First-principles data

## GeTi2O6 (No. 5)
HSE06 results
computed bandgap: 5.32 eV

## ordered Ge0.5Si2.5N4 (No. 166), at p = 12 GPa
AM05 results
computed bandgap: 2.53 eV

## forsterite (magnesium orthosilicate) (No. 62)
PBE+D3 results
computed bandgap: 4.87 eV
lab value: band gap 8.8 eV (forsterite, olivine, approximate)

## CsCdBr3 (P63/mmc)
HSE06@PBE results
computed bandgap: 3.98 eV
lab value: optical gap 4.1 eV (experimental value quoted from earlier work)